Simulation summary

| compound | symmetry | system | experimental value | method | remark | mean atomic volume [Å³/atom] |
|---|---|---|---|---|---|---|
| ordered Mg$_{0.5}$Zn$_{0.5}$O | P3m1, no. 156 | P3m1 ordered phase, 17% dissimilar pairs | - | PBE | - | 12 |
| ordered In$_{0.5}$Ga$_{0.5}$S | P$\bar{3}$m1, no. 164 | - | - | PET-OMAD-S+D3(BJ) (machine-learned potential) | - | 22 |
| PtPdTe$_4$ | P2$_1$/c, no. 14 | uniaxial strain ∥ [001]: -2.4% | - | PBEsol | - | 24 |
| Zn2SSe | P3m1 | -2.4% biaxial strain in the (0001) plane | - | LDA | - | 20 |
| FeCo$_2$Sn$_3$ | Cmmm, no. 65 | - | - | MACE-MPA-0 (machine-learned potential) | - | 17 |
| SbTe4 | P4/mcc | +2.4% biaxial strain in the (001) plane | - | rev-vdW-DF2 | - | 34 |
| Tl$_2$Pb$_2$CuO$_6$ | I4/mmm, no. 139 | - | - | r2SCAN | - | 15 |
| PbGeCO | P3m1, no. 156 | - | - | rev-vdW-DF2 | - | 16 |
| ordered In$_{0.5}$Ga$_{0.5}$Se$_{0.5}$Te$_{0.5}$ | R3m, no. 160 | ε$_{biax}$ = -1.2% in the (0001) plane | - | PBE+D3(BJ) | - | 29 |
| Ta3Nb2Ru5 | P4/mmm | -3% biaxial strain in the (110) plane | - | PET-MAD-S 1.6 (machine-learned potential) | doubtful: it relaxed to a cell whose proportions differ from the given one's by over 8% | 15 |
| SnPd2Te4Se2 | P3m1 | - | - | PBE+D3(BJ) | - | 24 |
| Fe$_2$In | Cmmm, no. 65 | - | - | PET-OMat-S (machine-learned potential) | not the ground state | 15 |
| Li$_2$MnCoO$_3$ | P2$_1$2$_1$2$_1$, no. 19 | - | - | PBE+U | - | 11 |
| ordered Hf$_{0.25}$Zr$_{0.75}$S$_2$ | Cmmm, no. 65 | - | - | PBEsol | - | 19 |
| CoPdNi$_2$Ge$_4$ | Pm, no. 6 | uniaxial strain ∥ [100]: -1.5% | - | PET-OMat-S (machine-learned potential) | - | 14 |
| CuAuBrI | Pmm2, no. 25 | P = 1.5 GPa | - | PET-OMAD-S (machine-learned potential) | - | 26 |
| Ni | - | - | volume 10.94 Å³/atom (diffraction) | r2SCAN | - | 11 |
| Cu$_5$NiSn$_2$ | Pm, no. 6 | uniaxial strain ∥ [001]: -0.8% | - | PBEsol | - | 14 |
| PtSTe | Cm | - | - | PBEsol | - | 22 |
| Rb$_2$Cr$_2$O$_3$F$_2$ | Cm, no. 8 | - | - | PBE+U | - | 20 |
| TiSiO4 | Cmmm | - | - | r2SCAN | - | 9 |
| B2 ScRu | - | - | volume 16.43 Å³/atom (diffraction) | MACE-MPA-0 (machine-learned potential) | - | 17 |
| ordered Sn$_{0.25}$Si$_{0.75}$O$_2$ | C2/m, no. 12 | - | - | SevenNet-l3i5+D3(BJ) (machine-learned potential) | - | 9 |
| CuAsBr$_2$I$_2$ | P2/m, no. 10 | P = 1.5 GPa | - | LDA+U | - | 25 |